| compound | symmetry | system | functional | volume per atom [Å³ per atom] | expt. |
|---|---|---|---|---|---|
| barium iodide | I4/mmm, No. 139 | - | r2SCAN+D3(BJ) | 47.0 | BaI2 (Pnma): volume 42.18 Å³/atom (diffraction) |
| Sr2CuNi2 | Immm, No. 71 | - | BEEF-vdW | 21.9 | - |
| SrNbOsGa | F-43m, No. 216 | - | LAK | 19.1 | - |
| V2TaMoSi4 | Pmm2, No. 25 | - | GGA-PBEsol | 14.0 | - |
| vanadium diphosphide | C2/m, No. 12 | - | GGA-PBEsol | 13.2 | - |
| BiGaO3 | Pcca | - | MACE-MPA-0+D3(BJ) (machine-learned potential) | 14.1 | - |
| MgAgBi | P4/nmm, No. 129 | - | GGA-PBEsol | 23.1 | - |
| Cd3ZnSe4 | I-42m | - | Stillinger-Weber (force field) | 26.4 | - |
| Ba2CuO3 | Immm, No. 71 | (001) biaxial strain, ε = +0.75% | GGA-PBEsol | 16.7 | - |
| Al3As2Sb | I-4m2, No. 119 | (001) biaxial strain, ε = -3% | PET-OMat-S (machine-learned potential) | 24.8 | - |
| Ta2O5 | C2/m | at 3 GPa | PET-OMAD-S (machine-learned potential) | 13.2 | Ta2O5 (Pmmm) at ambient pressure: volume 12.73 Å³/atom (diffraction) |
| Ta2Ru2PtCo3 | C2/m | - | LDA | 13.0 | - |
| HfTiMoZn | F-43m | - | HSE | 16.9 | - |
| YSn2N3 | P-3m1, No. 164 | - | vdW-DF2 | 15.9 | - |
| MgLi2SiTe4 | I-42m, No. 121 | -1% strain applied along the [100] axis | r2SCAN+SOC | 30.3 | - |
| zinc-blende SiGe | - | +1% strain applied along the [110] axis | r²SCAN | 21.4 | - |
| mercury telluride | F-43m, No. 216 | - | r²SCAN | 35.6 | volume 33.70 Å³/atom (diffraction) |
| BaPBiO6 | P312 | - | HSE | 14.5 | - |
| ZrTiAg | I4mm, No. 107 | - | r2SCAN+D3(BJ) | 18.8 | - |
| NaLiCdTiO4 | I-4, No. 82 | (001) biaxial strain, ε = +1.5% | GGA-PBEsol | 13.3 | - |
| chalcopyrite magnesium silicon arsenide | I-42d, No. 122 | - | HSE | 23.4 | - |
| gadolinium pyrosilicate | C2/m, No. 12 | - | GGA-PBEsol | 13.3 | Gd2Si2O7 (P-1): volume 12.29 Å³/atom (diffraction) |
| CaZn2AlGa | F222 | - | SOGGA | 18.3 | - |
| MgZnTe2 | Pmc21 | - | r²SCAN | 31.2 | - |